First-principles data

| crystal | space group | method | remark | result | measured |
|---|---|---|---|---|---|
| Ni₃Sb₂ | Ibam | r²SCAN | - | Ni–Ni nearest-neighbor distance 2.47 Å; distance between the nearest nickel and antimony atoms 2.50 Å | - |
| barium trisulfide | P2₁2₁2 | GW (G0W0 from r2SCAN) | - | calculated electronic band gap 2.46 eV | BaS3 (P-421m): band gap 2.51 eV (nanostructure, diffuse reflectance) |
| Y3Au2Al7 | R-3m | r²SCAN | - | atomic volume 19.3 A^3/atom | - |
| Ti₄MnIr | P4/mmm | r²SCAN | - | Ti 3d PDOS at E_F (states/eV/Ti atom) 0.87; Mn 3d PDOS at E_F (states/eV/Mn atom) 1.12; Ir 5d PDOS at E_F (states/eV/Ir atom) 0.28 | - |
| Sc₄COS₂ | P2/m | r²SCAN | - | electric field gradient V_zz at C 0.14 ×10²¹ V/m²; EFG asymmetry (C) 0.66; electric field gradient V_zz at O 1.01 ×10²¹ V/m²; EFG asymmetry (O) 0.61; magnitude of the O quadrupole coupling constant 0.625 MHz; position of the highest-frequency peak in the oxygen NQR spectrum 0.176 MHz | - |
| Y3US6 | P21/m | r²SCAN | - | net magnetic moment μ 0.00 μB per atom | - |
| MgZrCu | P6̄2m | r²SCAN | - | calculated electronic band gap 0.00 eV | - |
| La₉Ga₄ | I4/m | r²SCAN | - | number of 4p electrons per gallium atom in filled states 2.1; centre of gravity of the occupied Ga 4p states with respect to the Fermi energy -1.40 eV | - |
| Sc₂AlGe₂ | Immm | r²SCAN | - | unscreened free-carrier plasma energy ħω_p 4.71 eV; minimum Drude plasma frequency over polarization directions 3.24 eV; lowest bulk plasmon energy 15.74 eV; solar absorptance of an opaque sample 46 %; T_lum (film thickness 10 nm) 26 %; spectral extent of optical hyperbolicity 0.00 eV | - |
| C6H20N2O9Pt | P-1 | r2SCAN+rVV10 | - | valence-band separation E_v1 − E_v2 0.05 eV | - |
| K₃Ce₂YO₆ | C2/m | r2SCAN+U shifted to the HSE06 gap | - | optical absorption edge at 1 μm⁻¹ (direct transitions only) 2.92 eV; calculated offset of the absorption onset above the band gap 0.09 eV; optical absorption edge at 10 μm⁻¹ (direct transitions only) 6.22 eV; optical absorption coefficient for vertical transitions at a wavelength of 589 nm 0.00 per μm; ideal solar cell efficiency η (thickness L = 0.5 μm, direct absorption) 5.1 % | - |
| MgSn(PO₄)₂ | C2/m | r²SCAN | - | distance between the nearest phosphorus and oxygen atoms 1.48 Å; distance between the nearest magnesium and oxygen atoms 1.96 Å; distance between the nearest tin and oxygen atoms 2.01 Å | - |
| Co₃Sn₄ | C2/m | r²SCAN | - | ΔE_f 0.07 eV per atom | - |
| Sc₅Ag₂ | Ibam | r²SCAN | - | electric field gradient V_zz at Ag 9.27 ×10²¹ V/m²; EFG asymmetry (Ag) 0.39 | - |
| K4La3UTe8 | R-3m | r2SCAN+rVV10 | - | m_n* parallel to the (001) plane 0.57 m0; electron effective mass along [001] 0.79 m0 | - |
| CsRaSiO₃(OH) | P2₁ | r²SCAN | - | m_e* (2° from [100]) 0.38 m0; electron m* (∥ b) 0.42 m0; electron effective mass at 2° from c* 0.47 m0 | - |
| Sc₃Pd₄Zn₂ | C2/m | r²SCAN | metallic, and in good metals electrons carry most of the heat | ratio of bulk modulus to shear modulus 3.16; longitudinal sound velocity 4.63 km s⁻¹; shear wave velocity 2.18 km s⁻¹; Debye sound velocity v_D 2.46 km s⁻¹; Debye temperature θ_D 286 K; minimum lattice contribution to the thermal conductivity 0.76 W m-1 K-1 | - |
| Sc₄NiBi₂ | I4/mcm | r²SCAN | - | ρλ figure of merit along the worst transport axis 679 ×10⁻¹⁶ Ω m² | - |
| NiCu₆Ga | I4/mmm | r²SCAN | - | average QTAIM charge of Ni -0.21 e; average QTAIM charge of Cu -0.02 e; average QTAIM charge of Ga 0.34 e | - |
| Ta₄Nb₅Rh₂ | C2/m | r²SCAN | - | distance between the nearest tantalum and rhodium atoms 2.76 Å; Nb–Nb nearest-neighbor distance 2.78 Å; distance between the nearest tantalum and niobium atoms 2.81 Å | - |
| Pd3ZnB | Cmmm | r²SCAN | - | ΔE_f -0.34 eV per atom | - |
| ordered Ba₀.₅Sr₀.₅ZnSn | P3̄m1 | r²SCAN | - | B_0 41 GPa | - |
| Mn2Cu4InSn | R-3m | r²SCAN | - | CIE L* 75; CIE 1976 a* coordinate 2; colour coordinate b* 1; CIELAB chroma C* 2 | - |
| HfV2Mo | Immm | r²SCAN | - | atomic volume 16.4 A^3/atom | - |
| Ca3Zn3Ga | C2/m | r²SCAN | - | elastic stiffness C44 29.6 GPa; elastic stiffness C55 18.1 GPa; elastic stiffness C66 26.7 GPa; elastic stiffness C15 0.3 GPa; elastic stiffness C25 3.4 GPa; elastic stiffness C35 0.3 GPa | - |
| MgNb₂Rh₃Bi₃ | Cc | r²SCAN | - | B_0 131 GPa | - |
| Ba₆RhPt₂Ag | R3 | r²SCAN | - | DOS at the Fermi level (SOC included) 0.62 per eV per atom | - |
| LaCrSeO₆ | P3̄1c | r2SCAN+U | - | basal-plane hole effective mass 10 m0; hole effective mass along the c axis 43 m0 | - |
| C₁₃H₁₀Cl₂N₂PdS | P1̄ | r2SCAN+rVV10 shifted to the HSE06 gap | - | n(589 nm) at 23° from the a axis 1.72; RI at 589 nm (vibration direction 24° from b) 2.29; principal refractive index at 589 nm (axis inclined 39° to c) 3.09 | - |
| Sr₂PdUO₆ | C2/m | r2SCAN + SOC | - | magnitude of the valence-band spin splitting 0.00 meV; k-linear spin-splitting coefficient of the valence band 0.00 eV Å; conduction-band spin splitting 0.00 meV; linear spin-splitting coefficient of the conduction band 0.00 eV Å | - |
| C₁₅H₁₃NO₄ | P1̄ | r2SCAN+rVV10 | - | number of 2p electrons per carbon atom in filled states 2.7; centre of gravity of the occupied C 2p states with respect to the top of the valence band -5.06 eV; number of 1s electrons per hydrogen atom in filled states 0.6; centre of gravity of the occupied H 1s states with respect to the top of the valence band -6.49 eV; number of 2p electrons per oxygen atom in filled states 4.7; centre of gravity of the occupied O 2p states with respect to the top of the valence band -4.69 eV | - |
| Ra₂AlAmO₅ | P2₁ | r²SCAN | - | magnetization 0.45 T | - |